Relaxed structures from a DFT study of Mo on Si's site in Si2CN4 (Aea2)

They can include metastable forms and reference structures, such as a clean host or a free molecule. Learned potentials proposed many of the starting structures, and made any amorphous part.

A periodic cell (C12MoN48Si23, charge -4), relaxed in r2SCAN with forces of up to 0.38 eV/Å left:
84
Lattice="10.9346 0 0 5.4673 -6.963 -7.2743 5.4673 6.963 -7.2743" pbc="T T T"
C 16.4 0.054 -14.356
N 13.895 -1.121 -11.889
N 19.227 -1.259 -11.758
C 18.973 -0.084 -11.765
C 13.7 0.068 -11.784
N 18.625 1.079 -11.681
N 13.52 1.246 -11.592
Si 8.689 4.021 -9.755
Si 7.653 -4.25 -9.709
Si 13.175 -4.043 -9.655
Si 10.375 -2.806 -9.66
Si 16.915 2.796 -9.742
Si 11.484 2.89 -9.711
Si 14.251 4.208 -9.686
Si 15.985 -2.895 -9.645
N 10.657 -1.134 -9.464
C 10.916 0.045 -9.484
N 16.444 -1.256 -9.446
C 16.478 -0.046 -9.418
N 11.171 1.226 -9.443
N 16.514 1.16 -9.327
N 17.061 -4.042 -9.063
N 14.406 -3.082 -8.958
N 11.654 -3.688 -8.911
N 8.876 -3.251 -8.941
N 7.513 3.082 -8.925
N 12.982 3.285 -8.934
N 10.219 3.77 -8.932
N 15.717 3.769 -8.907
C 5.893 -6.905 -7.27
Si 14.237 -2.645 -7.273
N 13.437 -1.097 -7.296
Si 13.184 2.931 -7.265
Si 10.389 4.176 -7.279
Si 15.972 4.272 -7.271
Si 11.533 -4.063 -7.209
Si 8.68 -2.944 -7.239
C 13.502 0.1 -7.156
Si 7.669 2.773 -7.249
N 11.146 -5.726 -7.067
Mo 5.712 -5.072 -7.089
N 5.583 5.809 -7.054
N 10.719 5.825 -7.06
N 8.307 -1.261 -7.046
C 8.184 -0.064 -7.02
N 13.543 1.3 -6.977
N 8.076 1.146 -6.938
N 13.076 -3.761 -6.562
N 7.598 -3.977 -6.488
N 10.267 -3.134 -6.519
N 15.705 -2.622 -6.505
N 6.164 3.153 -6.497
N 11.659 3.282 -6.519
N 8.892 3.78 -6.508
N 14.414 3.883 -6.519
N 15.236 -5.322 -5.97
Si 13.917 -4.561 -5.24
Si 4.96 -2.696 -4.858
Si 7.69 -4.104 -4.832
Si 10.441 -2.83 -4.808
Si 6.041 2.855 -4.822
Si 11.486 2.862 -4.848
Si 14.23 4.132 -4.837
Si 8.773 4.203 -4.833
N 10.756 -1.142 -4.652
C 10.902 0.047 -4.693
N 11.024 1.252 -4.705
N 5.728 1.226 -4.522
C 5.47 0.053 -4.393
N 5.219 -1.11 -4.19
N 11.558 -3.758 -4.052
N 6.198 -3.667 -4.081
N 3.519 -3.34 -4.1
N 8.863 -3.059 -4.092
N 13.038 3.115 -4.138
N 7.542 3.262 -4.067
N 4.805 3.795 -4.07
N 10.286 3.846 -4.102
C 2.758 -0.104 -2.301
N 2.762 1.104 -2.341
N 2.801 -1.309 -2.235
C 8.261 0.082 -2.15
N 8.043 1.27 -2.165
N 8.455 -1.107 -2.095

A periodic cell (C24MoN96Si47, charge -4), relaxed in r2SCAN:
168
Lattice="0 -13.9259 0 0 0 -14.5487 10.9346 -6.963 -7.2743" pbc="T T T"
N 10.244 -16.629 -21.1
N 9.761 -19.321 -20.557
Si 8.443 -18.535 -19.842
Si 10.431 -16.679 -19.452
Si 8.752 -9.78 -19.397
C 7.992 -7.067 -19.067
N 7.596 -5.92 -19.084
C 10.889 -13.925 -18.961
N 8.299 -8.23 -18.941
N 10.657 -15.093 -18.785
N 9 -17.34 -18.681
N 7.556 -10.823 -18.675
N 10.263 -10.143 -18.645
Si 8.679 -16.903 -17.083
Si 7.682 -11.207 -17.002
Si 4.925 -9.838 -16.962
Si 10.394 -9.781 -16.976
Si 5.969 -4.171 -17.05
N 8.249 -15.245 -16.89
C 8.152 -14.047 -16.841
C 10.918 -6.956 -16.776
N 8.052 -12.84 -16.73
N 5.311 -8.22 -16.667
N 10.723 -8.148 -16.675
C 5.44 -7.013 -16.717
N 5.57 -5.817 -16.692
N 3.408 -10.242 -16.252
N 7.485 -17.805 -16.22
N 10.205 -17.151 -16.243
N 6.168 -10.83 -16.247
N 8.892 -10.223 -16.232
N 4.733 -3.266 -16.186
Si 7.641 -18.116 -14.555
Si 10.368 -16.788 -14.583
C 0.455 -13.903 -14.579
Si 6.003 -11.168 -14.565
Si 3.194 -9.959 -14.555
Si 8.728 -9.838 -14.566
Si 4.895 -16.822 -14.542
Si 2.177 -4.263 -14.533
C 10.901 -13.951 -14.356
Mo 0.243 -12.079 -14.392
N 0.156 -1.196 -14.392
N 5.262 -15.182 -14.265
N 10.702 -15.139 -14.33
C 5.457 -13.994 -14.305
N 5.672 -12.805 -14.279
N 2.857 -8.291 -14.289
N 8.353 -8.207 -14.332
C 2.698 -7.097 -14.306
C 8.18 -7.013 -14.312
N 2.556 -5.892 -14.259
N 8.008 -5.823 -14.226
N 6.14 -17.752 -13.78
N 8.871 -17.157 -13.804
N 2.139 -11.012 -13.804
N 7.523 -10.803 -13.805
N 4.803 -10.181 -13.841
N 10.24 -10.176 -13.799
N 0.667 -3.873 -13.798
N 3.397 -3.277 -13.778
Si 2.22 -11.164 -12.153
Si 4.948 -9.82 -12.171
Si 8.749 -16.784 -12.121
Si 7.684 -11.125 -12.12
Si 10.411 -9.818 -12.119
Si 0.526 -4.173 -12.122
Si 5.998 -4.162 -12.101
Si 3.25 -2.835 -12.128
N 2.907 -15.133 -11.895
N 8.378 -15.135 -11.912
C 8.232 -13.941 -11.897
N 5.359 -8.187 -11.924
N 10.84 -8.205 -11.873
C 5.489 -6.989 -11.899
C 2.731 -13.941 -11.802
N 8.09 -12.742 -11.831
N 0.183 -5.776 -11.771
N 5.623 -5.791 -11.812
N 2.577 -12.76 -11.61
N 7.506 -17.709 -11.358
N 10.257 -17.143 -11.401
N 6.169 -10.773 -11.382
N 0.765 -10.646 -11.39
N 3.462 -10.166 -11.394
N 8.881 -10.124 -11.386
N 2.04 -3.791 -11.362
N 4.77 -3.198 -11.365
Si 0.53 -11.074 -9.761
Si 7.686 -18.015 -9.659
Si 10.499 -16.901 -9.669
Si 4.925 -16.742 -9.692
Si 6.026 -11.09 -9.695
Si 3.279 -9.795 -9.737
Si 8.774 -9.751 -9.699
Si 2.196 -4.143 -9.696
N 5.202 -15.08 -9.493
C 5.461 -13.905 -9.467
N 0.179 -12.731 -9.524
N 2.94 -8.151 -9.481
N 8.449 -8.111 -9.465
C 2.741 -6.964 -9.479
C 8.244 -6.921 -9.46
N 5.712 -12.726 -9.39
N 2.546 -5.775 -9.415
N 8.013 -5.739 -9.428
N 8.92 -17.045 -8.99
N 2.043 -10.723 -8.966
N 7.526 -10.68 -8.955
N 10.251 -10.194 -8.952
N 4.791 -10.137 -8.963
N 6.165 -17.64 -8.921
N 0.688 -3.773 -8.944
N 3.417 -3.193 -8.936
Si 8.765 -16.602 -7.303
N 7.99 -15.042 -7.305
Si 2.208 -11.094 -7.299
Si 7.732 -11.027 -7.275
Si 4.957 -9.746 -7.291
Si 10.509 -9.674 -7.284
Si 0.531 -4.162 -7.28
Si 3.267 -2.83 -7.256
C 8.064 -13.847 -7.169
Si 6.054 -4.077 -7.212
N 2.817 -15.131 -7.051
C 2.706 -13.931 -7.076
N 2.585 -12.73 -7.058
C 5.46 -6.912 -7.072
N 0.163 -5.797 -7.052
N 5.615 -5.721 -7.063
N 8.121 -12.645 -6.993
N 5.283 -8.111 -7.046
N 7.599 -17.707 -6.588
N 0.692 -10.742 -6.553
N 6.196 -10.682 -6.539
N 3.446 -10.144 -6.55
N 8.935 -10.034 -6.537
N 2.036 -3.806 -6.521
N 4.771 -3.147 -6.505
Si 0.551 -11.121 -4.867
Si 6.029 -11.11 -4.877
Si 3.295 -9.817 -4.862
Si 4.909 -16.759 -4.79
Si 2.178 -4.171 -4.837
C 5.358 -13.9 -4.671
N 0.185 -12.775 -4.709
N 5.638 -12.723 -4.68
C 0.044 -0.042 -4.667
N 5.051 -15.057 -4.62
N 2.922 -8.186 -4.605
C 2.746 -6.994 -4.634
N 2.567 -5.803 -4.615
N 2.084 -10.793 -4.16
N 6.08 -17.622 -4.059
N 4.813 -10.15 -4.112
N 0.641 -3.882 -4.102
N 3.331 -3.174 -4.088
Si 2.187 -11.239 -2.465
N 2.803 -12.831 -2.425
Si 0.493 -4.249 -2.409
Si 3.223 -2.894 -2.391
C 2.781 -14.022 -2.237
N 0.05 -8.291 -2.228
C 0.074 -7.089 -2.214
N 0.102 -5.875 -2.164
N 2.827 -15.216 -2.044
N 0.658 -11.064 -1.818
N 2.023 -3.916 -1.67

A periodic cell (C12MoN48Si23, charge +2), relaxed in HSE06 with forces of up to 0.15 eV/Å left:
84
Lattice="10.9346 0 0 5.4673 -6.963 -7.2743 5.4673 6.963 -7.2743" pbc="T T T"
C 10.908 -0.16 -14.27
C 16.388 0.004 -14.319
N 13.812 -1.181 -11.852
N 19.271 -1.186 -11.902
C 13.674 0.006 -11.906
C 19.136 0.006 -11.907
N 13.527 1.199 -11.921
N 19.008 1.197 -11.867
Si 7.773 -4.184 -9.775
Si 15.828 -2.735 -9.77
Si 13.158 -4.164 -9.71
Si 10.446 -2.797 -9.722
Si 11.451 2.819 -9.691
Si 16.943 2.812 -9.721
Si 8.714 4.137 -9.677
Si 14.204 4.158 -9.683
C 10.927 0.011 -9.457
C 16.428 0.002 -9.457
N 16.573 1.182 -9.473
N 10.773 -1.178 -9.411
N 16.285 -1.191 -9.371
N 11.078 1.198 -9.447
N 17.12 -3.749 -9.059
N 11.655 -3.77 -8.959
N 8.924 -3.198 -8.974
N 12.971 3.19 -8.965
N 15.714 3.742 -8.954
N 10.241 3.803 -8.958
N 14.397 -3.203 -8.939
N 7.506 3.159 -8.946
Mo 5.959 -4.153 -7.305
Si 11.473 -4.162 -7.291
Si 8.815 -2.771 -7.32
Si 14.105 -2.769 -7.3
Si 7.693 2.785 -7.279
Si 13.112 2.83 -7.29
Si 15.867 3.982 -7.278
Si 10.395 4.162 -7.281
C 8.213 -0.019 -7.052
C 13.622 0.023 -7.068
N 5.557 -5.903 -6.97
N 11.071 -5.769 -7.03
N 8.284 -1.221 -7.023
N 13.752 -1.171 -7.049
N 8.129 1.171 -7.031
N 13.49 1.205 -7.036
N 5.345 5.635 -6.975
N 10.761 5.782 -7.006
N 7.559 -3.766 -6.504
N 12.985 -3.8 -6.53
N 10.272 -3.167 -6.533
N 15.646 -3.095 -6.465
N 6.165 3.074 -6.522
N 11.609 3.186 -6.536
N 8.874 3.798 -6.541
N 14.354 3.758 -6.535
Si 10.423 -2.793 -4.854
Si 11.467 2.819 -4.867
Si 8.723 4.156 -4.873
Si 14.212 4.162 -4.87
Si 7.699 -4.14 -4.769
Si 13.14 -4.149 -4.85
Si 6.011 2.81 -4.829
Si 4.922 -2.764 -4.746
N 10.791 -1.167 -4.617
C 10.933 0.022 -4.608
N 5.34 -1.169 -4.546
C 5.474 0.024 -4.541
N 5.609 1.208 -4.482
N 11.074 1.213 -4.54
N 6.149 -3.788 -4.109
N 11.627 -3.777 -4.111
N 3.403 -3.163 -4.082
N 8.903 -3.145 -4.093
N 7.53 3.179 -4.104
N 13.008 3.159 -4.138
N 4.799 3.816 -4.122
N 10.254 3.822 -4.138
N 2.855 -1.192 -2.155
C 2.691 -0.013 -2.151
C 8.24 0.002 -2.167
N 8.087 1.191 -2.158
N 8.41 -1.182 -2.111
N 2.501 1.178 -2.072

A periodic cell (C12MoN48Si23, charge +1, net moment 1 μB), relaxed in HSE06 with forces of up to 0.14 eV/Å left:
84
Lattice="10.9346 0 0 5.4673 -6.963 -7.2743 5.4673 6.963 -7.2743" pbc="T T T"
C 10.792 -0.187 -14.316
C 16.401 0.023 -14.332
N 19.289 -1.181 -11.918
C 13.678 0.019 -11.878
C 19.14 0.009 -11.912
N 13.504 1.206 -11.891
N 18.992 1.197 -11.858
N 13.846 -1.165 -11.818
Si 7.767 -4.187 -9.761
Si 13.158 -4.158 -9.703
Si 10.437 -2.79 -9.716
Si 15.876 -2.81 -9.737
Si 11.456 2.836 -9.705
Si 16.947 2.77 -9.718
Si 8.701 4.123 -9.665
Si 14.225 4.154 -9.683
C 10.932 0.023 -9.475
C 16.447 -0.05 -9.46
N 16.588 1.133 -9.509
N 11.108 1.207 -9.461
N 10.752 -1.161 -9.435
N 16.308 -1.24 -9.347
N 17.134 -3.833 -9.065
N 11.658 -3.747 -8.951
N 8.922 -3.187 -8.969
N 12.968 3.216 -8.965
N 10.236 3.797 -8.952
N 14.412 -3.234 -8.928
N 7.509 3.123 -8.935
N 15.72 3.696 -8.949
Mo 5.875 -4.209 -7.258
Si 11.472 -4.134 -7.282
Si 8.778 -2.782 -7.305
Si 14.112 -2.738 -7.3
Si 7.709 2.784 -7.26
Si 13.13 2.849 -7.292
Si 15.901 3.992 -7.278
Si 10.404 4.173 -7.279
N 13.574 -1.159 -7.198
N 16.116 -5.943 -7.074
C 13.56 0.039 -7.134
N 11.075 -5.75 -7.026
N 8.302 -1.197 -7.042
C 8.257 0.001 -7.042
N 8.212 1.195 -6.988
N 13.531 1.229 -7.031
N 5.468 5.601 -6.992
N 10.788 5.797 -7.038
N 7.562 -3.764 -6.515
N 12.985 -3.778 -6.523
N 10.266 -3.149 -6.531
N 15.625 -2.962 -6.457
N 6.172 3.039 -6.517
N 11.624 3.2 -6.535
N 8.88 3.828 -6.534
N 14.374 3.776 -6.539
Si 13.138 -4.146 -4.85
Si 11.483 2.825 -4.864
Si 8.742 4.173 -4.858
Si 14.226 4.161 -4.872
Si 7.694 -4.124 -4.812
Si 10.423 -2.796 -4.85
Si 4.9 -2.742 -4.752
Si 6.026 2.812 -4.821
N 10.816 -1.174 -4.598
C 10.955 0.016 -4.612
N 11.096 1.207 -4.57
C 5.46 0.034 -4.464
N 5.638 1.214 -4.452
N 5.278 -1.151 -4.406
N 6.144 -3.769 -4.124
N 11.622 -3.792 -4.107
N 3.393 -3.171 -4.066
N 8.901 -3.139 -4.094
N 7.542 3.196 -4.097
N 13.023 3.163 -4.139
N 4.81 3.819 -4.119
N 10.267 3.813 -4.128
C 2.724 -0.032 -2.164
C 8.251 -0.002 -2.17
N 8.016 1.171 -2.196
N 2.806 -1.223 -2.119
N 8.496 -1.174 -2.089
N 2.629 1.167 -2.141

A periodic cell (C12MoN48Si23, net moment 2 μB), relaxed in HSE06 with forces of up to 0.28 eV/Å left:
84
Lattice="10.9346 0 0 5.4673 -6.963 -7.2743 5.4673 6.963 -7.2743" pbc="T T T"
C 16.411 0.022 -14.34
C 10.757 -0.229 -14.215
N 19.327 -1.17 -11.924
N 13.922 -1.138 -11.854
C 13.665 0.035 -11.861
C 19.15 0.017 -11.92
N 18.969 1.2 -11.869
N 13.403 1.204 -11.813
Si 7.756 -4.168 -9.762
Si 13.176 -4.146 -9.7
Si 10.445 -2.786 -9.717
Si 15.918 -2.844 -9.73
Si 16.947 2.764 -9.718
Si 11.456 2.861 -9.711
Si 8.69 4.13 -9.654
Si 14.235 4.148 -9.688
N 10.753 -1.144 -9.479
C 10.933 0.041 -9.495
C 16.416 -0.047 -9.48
N 16.567 1.138 -9.511
N 11.109 1.226 -9.464
N 16.258 -1.232 -9.395
N 17.165 -3.821 -9.093
N 8.947 -3.204 -8.975
N 12.969 3.229 -8.959
N 11.677 -3.729 -8.95
N 14.439 -3.257 -8.913
N 7.514 3.101 -8.932
N 15.726 3.696 -8.948
N 10.233 3.808 -8.944
Si 11.483 -4.121 -7.281
Si 8.747 -2.853 -7.299
Si 14.125 -2.718 -7.292
N 13.523 -1.146 -7.294
Si 7.712 2.751 -7.257
Si 13.136 2.859 -7.288
Si 15.926 3.998 -7.277
Si 10.399 4.171 -7.274
Mo 5.78 -4.275 -7.249
C 13.535 0.048 -7.172
N 11.119 -5.755 -7.062
N 8.325 -1.229 -7.075
C 8.267 -0.034 -7.054
N 8.215 1.165 -6.983
N 13.53 1.236 -7.022
N 5.531 5.563 -6.958
N 10.769 5.8 -7.023
N 15.999 -6.009 -6.877
N 14.388 3.785 -6.551
N 7.582 -3.832 -6.521
N 12.988 -3.758 -6.518
N 10.267 -3.159 -6.534
N 6.174 3.004 -6.522
N 11.629 3.208 -6.536
N 8.879 3.808 -6.535
N 15.615 -2.866 -6.443
Si 10.412 -2.806 -4.855
Si 11.499 2.831 -4.861
Si 8.757 4.187 -4.863
Si 14.243 4.164 -4.884
Si 7.667 -4.11 -4.842
Si 13.141 -4.131 -4.847
Si 4.887 -2.699 -4.757
Si 6.045 2.817 -4.825
N 10.788 -1.176 -4.607
C 10.962 0.011 -4.633
N 11.137 1.197 -4.609
C 5.453 0.051 -4.405
N 5.719 1.212 -4.449
N 5.185 -1.113 -4.287
N 13.044 3.171 -4.157
N 11.622 -3.786 -4.105
N 6.139 -3.713 -4.115
N 3.39 -3.166 -4.052
N 8.901 -3.161 -4.09
N 7.548 3.231 -4.089
N 4.822 3.813 -4.122
N 10.27 3.802 -4.131
C 2.728 -0.034 -2.184
C 8.256 -0.001 -2.19
N 2.673 1.163 -2.239
N 8.002 1.169 -2.223
N 2.773 -1.229 -2.074
N 8.514 -1.17 -2.111

A periodic cell (C12MoN48Si23, charge -1, net moment 3 μB), relaxed in HSE06 with forces of up to 0.14 eV/Å left:
84
Lattice="10.9346 0 0 5.4673 -6.963 -7.2743 5.4673 6.963 -7.2743" pbc="T T T"
C 16.327 0.018 -14.311
C 10.806 -0.321 -13.816
N 10.711 0.814 -13.455
N 13.672 -1.188 -11.919
N 19.297 -1.234 -11.926
C 19.094 -0.049 -11.892
C 13.61 0.008 -11.83
N 18.865 1.126 -11.81
N 13.546 1.199 -11.69
Si 13.142 -4.178 -9.692
Si 7.612 -4.085 -9.698
Si 10.416 -2.84 -9.718
Si 15.817 -2.71 -9.724
Si 11.426 2.823 -9.687
Si 16.954 2.819 -9.694
Si 14.189 4.108 -9.66
Si 8.71 4.204 -9.689
N 10.738 -1.188 -9.503
N 15.815 -1.023 -9.521
C 10.879 0.005 -9.49
C 16.296 0.071 -9.48
N 11.009 1.198 -9.425
N 16.764 1.172 -9.393
N 17.132 -3.48 -9.069
N 8.935 -3.259 -8.953
N 11.638 -3.78 -8.942
N 14.363 -3.247 -8.936
N 12.947 3.149 -8.934
N 7.495 3.263 -8.92
N 15.688 3.685 -8.928
N 10.225 3.834 -8.937
Mo 5.918 -4.585 -7.343
Si 11.448 -4.135 -7.263
Si 8.724 -2.873 -7.273
Si 14.179 -2.862 -7.259
Si 7.686 2.757 -7.283
Si 13.088 2.767 -7.264
Si 10.377 4.157 -7.253
Si 15.891 3.969 -7.243
N 10.982 -5.753 -7.053
N 13.663 -1.253 -7.068
N 8.302 -1.234 -7.089
C 13.535 -0.064 -7.064
C 8.258 -0.038 -7.137
N 8.23 1.165 -7.145
N 13.383 1.126 -7.012
N 10.726 5.79 -6.975
N 5.502 5.496 -6.911
N 7.621 -3.88 -6.487
N 12.968 -3.857 -6.511
N 15.641 -3.166 -6.48
N 10.274 -3.117 -6.522
N 6.144 2.925 -6.523
N 11.593 3.189 -6.506
N 14.352 3.673 -6.524
N 8.852 3.783 -6.532
Si 14.21 4.088 -4.868
Si 8.683 4.17 -4.868
Si 7.676 -4.151 -4.824
Si 13.121 -4.185 -4.829
Si 4.91 -2.86 -4.846
Si 10.395 -2.791 -4.836
Si 6.012 2.726 -4.821
Si 11.426 2.852 -4.821
N 10.774 -1.157 -4.558
C 10.874 0.04 -4.586
N 10.965 1.237 -4.557
N 5.224 -1.217 -4.532
C 5.445 -0.046 -4.5
N 5.658 1.133 -4.397
N 6.157 -3.772 -4.071
N 11.608 -3.773 -4.09
N 3.396 -3.211 -4.062
N 8.887 -3.152 -4.068
N 7.524 3.143 -4.096
N 13.004 3.095 -4.136
N 4.795 3.742 -4.119
N 10.217 3.886 -4.137
N 2.889 -1.081 -2.212
N 8.02 1.145 -2.16
N 8.382 -1.224 -2.063
C 8.199 -0.04 -2.139
C 2.532 0.055 -2.078
N 2.145 1.2 -1.901

A periodic cell (C12MoN48Si23, charge -2, net moment 2 μB), relaxed in HSE06 with forces of up to 0.14 eV/Å left:
84
Lattice="10.9346 0 0 5.4673 -6.963 -7.2743 5.4673 6.963 -7.2743" pbc="T T T"
C 16.384 0.025 -14.351
C 21.663 0.151 -14.303
N 13.899 -1.161 -11.895
N 19.389 -1.16 -11.863
C 13.663 0.016 -11.856
C 19.101 0.004 -11.86
N 13.436 1.188 -11.751
N 18.761 1.15 -11.748
Si 7.712 -4.151 -9.751
Si 13.158 -4.131 -9.721
Si 15.932 -2.875 -9.692
Si 10.422 -2.807 -9.719
Si 11.495 2.844 -9.709
Si 16.923 2.809 -9.702
Si 8.73 4.112 -9.693
Si 14.235 4.151 -9.7
N 10.782 -1.166 -9.484
C 10.949 0.021 -9.495
C 16.412 -0.025 -9.475
N 11.113 1.209 -9.453
N 16.51 1.175 -9.465
N 16.306 -1.221 -9.44
N 17.127 -3.9 -9.091
N 11.651 -3.75 -8.961
N 8.921 -3.184 -8.972
N 14.386 -3.2 -8.966
N 7.521 3.132 -8.951
N 13.006 3.191 -8.95
N 15.739 3.799 -8.953
N 10.26 3.783 -8.948
Mo 5.836 -4.848 -7.279
Si 11.466 -4.112 -7.285
Si 8.707 -2.875 -7.281
Si 14.226 -2.847 -7.27
Si 7.675 2.801 -7.27
Si 13.201 2.841 -7.274
Si 10.427 4.153 -7.28
Si 15.96 4.318 -7.291
N 11.04 -5.745 -7.07
N 8.312 -1.221 -7.06
N 13.766 -1.192 -7.127
C 8.183 -0.03 -7.053
C 13.67 0.002 -7.092
N 5.571 5.851 -7.113
N 8.058 1.168 -6.999
N 13.564 1.201 -7.019
N 10.782 5.795 -7.041
N 15.25 -6.021 -6.709
N 14.412 3.835 -6.563
N 7.609 -3.908 -6.541
N 12.963 -3.784 -6.52
N 15.668 -3.189 -6.495
N 10.274 -3.117 -6.547
N 6.171 3.193 -6.546
N 11.666 3.206 -6.543
N 8.916 3.77 -6.539
Si 7.672 -4.135 -4.88
Si 4.914 -2.835 -4.877
Si 10.402 -2.797 -4.859
Si 6.029 2.822 -4.883
Si 11.513 2.849 -4.862
Si 8.765 4.167 -4.868
Si 14.258 4.176 -4.896
Si 13.127 -4.17 -4.85
N 5.187 -1.167 -4.567
N 10.74 -1.154 -4.598
C 5.444 0.003 -4.625
C 10.948 0.026 -4.642
N 5.695 1.179 -4.63
N 11.152 1.207 -4.643
N 13.053 3.187 -4.163
N 6.179 -3.724 -4.092
N 11.622 -3.748 -4.099
N 3.425 -3.244 -4.072
N 8.902 -3.178 -4.1
N 7.536 3.211 -4.12
N 4.816 3.779 -4.116
N 10.277 3.803 -4.125
N 2.692 1.174 -2.253
N 7.987 1.179 -2.265
N 2.877 -1.219 -2.175
N 8.375 -1.183 -2.17
C 2.779 -0.024 -2.235
C 8.193 0.001 -2.226

A periodic cell (C12MoN48Si23, charge -3, net moment 1 μB), relaxed in HSE06:
84
Lattice="10.9346 0 0 5.4673 -6.963 -7.2743 5.4673 6.963 -7.2743" pbc="T T T"
C 11.085 0.072 -14.393
C 16.43 0.056 -14.352
N 13.891 -1.151 -11.923
N 19.273 -1.264 -11.789
C 13.692 0.031 -11.811
C 18.983 -0.103 -11.743
N 18.623 1.034 -11.618
N 13.495 1.201 -11.641
Si 16.994 2.757 -9.769
Si 7.639 -4.23 -9.673
Si 13.172 -4.073 -9.676
Si 10.371 -2.786 -9.675
Si 11.524 2.894 -9.707
Si 8.739 4.077 -9.691
Si 14.3 4.183 -9.717
Si 15.97 -2.914 -9.648
N 16.402 -1.249 -9.481
N 10.655 -1.113 -9.471
C 16.458 -0.051 -9.473
C 10.931 0.057 -9.487
N 11.201 1.229 -9.454
N 16.504 1.155 -9.414
N 17.052 -4.021 -9.02
N 11.645 -3.698 -8.953
N 14.393 -3.117 -8.958
N 15.802 3.781 -8.958
N 8.875 -3.229 -8.942
N 7.56 3.066 -8.933
N 13.033 3.283 -8.94
N 10.274 3.79 -8.92
Si 11.509 -4.056 -7.268
Si 14.227 -2.658 -7.277
N 13.529 -1.068 -7.33
Si 7.712 2.758 -7.254
Si 13.2 2.919 -7.272
Si 10.427 4.184 -7.263
Si 15.966 4.199 -7.295
Si 8.66 -2.947 -7.237
C 13.565 0.113 -7.171
N 11.207 -5.735 -7.083
N 5.462 5.84 -7.077
N 8.307 -1.26 -7.029
C 8.176 -0.074 -7.01
N 13.584 1.306 -6.977
N 10.723 5.84 -7.037
Mo 5.454 -4.9 -6.929
N 8.056 1.129 -6.94
N 7.563 -3.964 -6.497
N 12.982 -3.644 -6.543
N 10.25 -3.165 -6.534
N 15.709 -2.656 -6.507
N 6.209 3.198 -6.511
N 11.69 3.277 -6.511
N 8.93 3.756 -6.513
N 14.439 3.873 -6.53
N 15.002 -5.097 -5.913
Si 13.486 -4.355 -5.013
Si 7.705 -4.134 -4.852
Si 10.516 -2.868 -4.85
Si 4.956 -2.705 -4.848
Si 11.504 2.824 -4.847
Si 6.046 2.853 -4.832
Si 14.234 4.112 -4.833
Si 8.788 4.173 -4.84
C 10.965 -0.008 -4.699
N 11.073 1.19 -4.738
N 10.84 -1.196 -4.63
N 5.693 1.227 -4.598
C 5.459 0.057 -4.443
N 5.222 -1.098 -4.231
N 11.748 -3.805 -4.139
N 6.234 -3.643 -4.074
N 3.502 -3.245 -4.051
N 8.976 -3.181 -4.095
N 13.046 3.092 -4.121
N 7.553 3.231 -4.087
N 4.818 3.804 -4.084
N 10.29 3.795 -4.101
N 8.519 -1.121 -2.197
C 2.76 -0.084 -2.193
C 8.271 0.055 -2.21
N 2.72 1.111 -2.249
N 8.005 1.225 -2.196
N 2.808 -1.283 -2.093

A periodic cell (C12MoN48Si23, charge -4), relaxed in HSE06 with forces of up to 0.12 eV/Å left:
84
Lattice="10.9346 0 0 5.4673 -6.963 -7.2743 5.4673 6.963 -7.2743" pbc="T T T"
C 16.396 0.054 -14.362
N 13.892 -1.121 -11.905
C 18.967 -0.086 -11.767
C 13.702 0.063 -11.791
N 19.245 -1.25 -11.736
N 18.61 1.065 -11.714
N 13.525 1.234 -11.605
Si 8.686 4.021 -9.753
Si 7.653 -4.25 -9.703
Si 13.177 -4.046 -9.652
Si 10.376 -2.805 -9.652
Si 16.913 2.801 -9.738
Si 11.486 2.886 -9.706
Si 14.25 4.207 -9.68
Si 15.985 -2.891 -9.642
N 16.439 -1.245 -9.452
N 10.651 -1.128 -9.459
C 10.916 0.044 -9.48
C 16.473 -0.042 -9.427
N 11.176 1.217 -9.45
N 16.51 1.159 -9.35
N 17.063 -4.034 -9.059
N 14.405 -3.083 -8.958
N 11.657 -3.688 -8.907
N 8.88 -3.256 -8.933
N 7.51 3.085 -8.918
N 12.98 3.29 -8.925
N 10.217 3.762 -8.93
N 15.713 3.768 -8.896
C 5.873 -6.895 -7.257
Si 14.241 -2.653 -7.272
N 13.477 -1.083 -7.279
Si 13.187 2.936 -7.257
Si 10.388 4.178 -7.278
Si 15.971 4.277 -7.264
Si 11.533 -4.065 -7.207
Si 8.683 -2.945 -7.231
Si 7.672 2.769 -7.245
N 11.154 -5.735 -7.072
Mo 5.705 -5.061 -7.07
N 8.306 -1.256 -7.051
C 13.523 0.106 -7.149
N 5.569 5.826 -7.07
N 10.7 5.834 -7.075
C 8.178 -0.068 -7.022
N 13.549 1.303 -6.985
N 8.063 1.136 -6.948
N 13.072 -3.755 -6.56
N 7.596 -3.969 -6.482
N 10.269 -3.139 -6.51
N 15.71 -2.656 -6.506
N 6.171 3.168 -6.49
N 11.661 3.29 -6.515
N 8.899 3.767 -6.501
N 14.416 3.892 -6.51
N 15.229 -5.323 -5.965
Si 13.904 -4.558 -5.236
Si 4.962 -2.711 -4.857
Si 7.693 -4.112 -4.828
Si 10.44 -2.827 -4.801
Si 6.039 2.853 -4.817
Si 11.487 2.861 -4.844
Si 14.229 4.136 -4.825
Si 8.773 4.201 -4.83
N 10.739 -1.131 -4.664
C 10.899 0.048 -4.699
N 11.038 1.245 -4.713
N 5.733 1.217 -4.536
C 5.473 0.049 -4.412
N 5.22 -1.107 -4.227
N 6.207 -3.664 -4.072
N 3.526 -3.349 -4.093
N 8.866 -3.07 -4.084
N 13.035 3.118 -4.131
N 7.54 3.261 -4.063
N 4.805 3.793 -4.061
N 10.284 3.84 -4.098
N 11.568 -3.737 -4.042
N 2.802 -1.303 -2.259
C 2.758 -0.104 -2.308
N 2.752 1.097 -2.341
C 8.259 0.08 -2.16
N 8.043 1.261 -2.18
N 8.455 -1.102 -2.11
